Simulation summary

Q: What does DFT-PBE give for Cs2NiF6 (cesium nickel fluoride) in Fm-3m?
A: The ΔHf is -2.24 eV atom⁻¹.

Q: What does DFT-r2SCAN give for Ti3FeCo2 intermetallic in P4/mmm?
A: The ΔHf is -0.35 eV atom⁻¹.

Q: What does r²SCAN+rVV10 give for AgAuTe2 (silver gold telluride) in P-3m1?
A: The ΔHf is 0.05 eV atom⁻¹.

Q: What does r²SCAN+U give for Ba14Mn15GeO35 in F23?
A: The ΔHf is -2.40 eV atom⁻¹.

Q: What does DFT-r2SCAN give for NaCu3V4O12 in Im-3?
A: The ΔHf is -2.03 eV atom⁻¹.

Task: estimate the DFT-PBE result for Pb2CoWO6 (lead cobalt tungsten oxide) in R3.
Answer: ΔHf -1.44 eV atom⁻¹

Q: What does DFT-r2SCAN give for LiCoO2 (lithium cobalt oxide) in P-1?
A: The ΔHf is -1.64 eV atom⁻¹.
In the lab, LiCoO2 (R-3m) shows a formation enthalpy of -678.1 kJ/mol (powder, 298 K, high-temperature oxide melt drop solution calorimetry).

Q: What does HSE06+D3 give for Sn3PS4Cl3 in R3?
A: The ΔHf is -0.63 eV atom⁻¹.

Task: estimate the DFT-PBE result for NbP (niobium phosphide) in P63/mmc (non-spin-polarized).
Answer: ΔHf -0.98 eV atom⁻¹

Task: estimate the DFT-r2SCAN result for RuInGa2 intermetallic in P42/mnm.
Answer: ΔHf -0.29 eV atom⁻¹

Q: What does r²SCAN+U give for low-temperature 4H-MnO3Sr?
A: The ΔHf is -2.55 eV atom⁻¹.

Q: What does DFT-r2SCAN give for MgMn2Cr2O8 in C2/m?
A: The ΔHf is -2.21 eV atom⁻¹.

Task: estimate the DFT-PBEsol result for TlLaF6 (thallium lanthanum fluoride) in C2.
Answer: ΔHf -2.94 eV atom⁻¹

Task: estimate the DFT-r2SCAN result for LiV3O4 (lithium vanadium oxide) in P-1.
Answer: ΔHf -2.41 eV atom⁻¹

Task: estimate the DFT-r2SCAN result for Fe7NiN2 in P4mm.
Answer: ΔHf -0.06 eV atom⁻¹

Q: What does r²SCAN+rVV10 give for Rb2CuTaSe4 (rubidium copper tantalum selenide) in C2?
A: The ΔHf is -1.11 eV atom⁻¹.

Q: What does DFT-r2SCAN give for Li7Cr3O10 (lithium chromium oxide) in Fddd?
A: The ΔHf is -2.20 eV atom⁻¹.

Task: estimate the DFT-r2SCAN result for Fe5Co4Ga intermetallic in P63/mmc.
Answer: ΔHf -0.06 eV atom⁻¹

Q: What does DFT-HSE06 give for CdClO2Tl in P21/m?
A: The ΔHf is -0.76 eV atom⁻¹.

Q: What does DFT-r2SCAN give for At6BaTh in P1 (non-spin-polarized)?
A: The ΔHf is -1.36 eV atom⁻¹.

Q: What does DFT-PBEsol give for K4Sc3Ti2S10 (potassium scandium titanium sulfide) in C2/m?
A: The ΔHf is -1.66 eV atom⁻¹.

Q: What does r²SCAN+rVV10 give for Cd2V2O7 (cadmium vanadium oxide) in C2/m?
A: The ΔHf is -2.19 eV atom⁻¹.

Q: What does DFT-r2SCAN give for YMnCo4 intermetallic in Cmmm?
A: The ΔHf is -0.12 eV atom⁻¹.

Q: What does DFT-r2SCAN give for TiNbGa in P63/mmc?
A: The ΔHf is -0.47 eV atom⁻¹.

Q: What does DFT-PBE give for Zr3Si2OS3 in P4/nmm?
A: The ΔHf is -1.64 eV atom⁻¹.

Task: estimate the DFT-r2SCAN result for Cr2Ir3 intermetallic in P-3m1 (non-spin-polarized).
Answer: ΔHf 0.01 eV atom⁻¹

Task: estimate the DFT-r2SCAN result for AsMg3P in P-3m1.
Answer: ΔHf -0.77 eV atom⁻¹

Q: What does r²SCAN+rVV10 give for YAlCl6 in Cc?
A: The ΔHf is -2.20 eV atom⁻¹.

Q: What does DFT-r2SCAN give for KMoSe2 (potassium molybdenum selenide) in Cmmm (non-spin-polarized)?
A: The ΔHf is -0.82 eV atom⁻¹.

Q: What does r²SCANh give for Li5YO4 (lithium yttrium oxide) in C2/m?
A: The ΔHf is -2.43 eV atom⁻¹.

Task: estimate the DFT-r2SCAN result for KOsO3 (potassium osmium oxide) in Fd-3m.
Answer: ΔHf -1.42 eV atom⁻¹

Task: estimate the DFT-r2SCAN result for LaCu5Al3 intermetallic in Cmcm.
Answer: ΔHf -0.25 eV atom⁻¹